{"formula": "TaVGe", "sg": "P4/nmm", "xc": "r2SCAN+SOC", "average volume per atom [Å^3/atom]": 15}
{"formula": "Rh2CuSn", "sg": "P4/mmm", "xc": "PET-OMat-S (machine-learned potential)", "average volume per atom [Å^3/atom]": 15, "experimental value": "Rh2CuSn (Fm-3m): volume = 14.51 Å³/atom (diffraction)"}
{"formula": "Rh4 W1", "sg": "#87", "xc": "AM05", "average volume per atom [Å^3/atom]": 14}
{"formula": "Al1 Cu1 Ti2", "sg": "#123", "xc": "HSE03", "average volume per atom [Å^3/atom]": 15}
{"formula": "Cd1 Mg1 S1 Se1", "sg": "#156", "case": "external pressure of 8 GPa", "xc": "PBEsol", "average volume per atom [Å^3/atom]": 23}
{"formula": "Al1 Mo1 N2 Ta2", "sg": "#129", "xc": "HSE06", "average volume per atom [Å^3/atom]": 12}
{"formula": "Cs1 Na2 Rb1 S2", "sg": "#99", "xc": "SOGGA11", "average volume per atom [Å^3/atom]": 36}
{"formula": "Al1 Co3 Nb2", "sg": "#65", "xc": "PBEsol", "average volume per atom [Å^3/atom]": 13}
{"formula": "Cu1 Li1 Sc4", "sg": "#65", "xc": "HSE06", "average volume per atom [Å^3/atom]": 21}
{"formula": "strontium hexafluorogermanate", "sg": "#225", "case": "-1.2% biaxial strain parallel to (111)", "xc": "r²SCAN", "average volume per atom [Å^3/atom]": 18}
{"formula": "ordered Ta2Mo0.5W2.5", "sg": "#123", "xc": "HSE06", "average volume per atom [Å^3/atom]": 16}
{"formula": "Cd5 Li1 Pd2", "sg": "#65", "xc": "HSE06", "remark": "doubtful: it relaxed to a cell whose proportions differ from the given one's by over 8%", "average volume per atom [Å^3/atom]": 18}
{"formula": "TaNi6In", "sg": "P-6m2", "xc": "r2SCAN+rVV10", "average volume per atom [Å^3/atom]": 12}
{"formula": "Ag3 Ru1 Y4", "sg": "#123", "xc": "HSE06", "average volume per atom [Å^3/atom]": 23}
{"formula": "PdNiGe2Si2", "sg": "R-3m", "xc": "SevenNet-0 (machine-learned potential)", "remark": "doubtful: it relaxed to a cell whose proportions differ from the given one's by over 8%", "average volume per atom [Å^3/atom]": 16}
{"formula": "MgZrTiO5", "sg": "Cmc21", "xc": "PET-OMat-S+D3(BJ) (machine-learned potential)", "average volume per atom [Å^3/atom]": 12}